Formula & Space group & Case & experiment & Method & Result \\
\hline
Cs2SrF4 & I4/mmm & -0.5% biaxial strain in the (001) plane & - & r2SCAN meta-GGA & energy relative to the unstrained cell 0.282 meV/atom; mean in-plane stress, positive in tension -0.382 GPa \\
Ni2In-type CoGeMn & - & - & ordered moment 2.4 μB (hexagonal Ni2In-type, for Mn, NMR) & PBEsol+SOC & density of states within about 0.2 eV of the Fermi level 0.832 states/eV per atom; largest spin moment on one atom 2.893 μB; largest orbital moment on one atom, in size 0.020 μB \\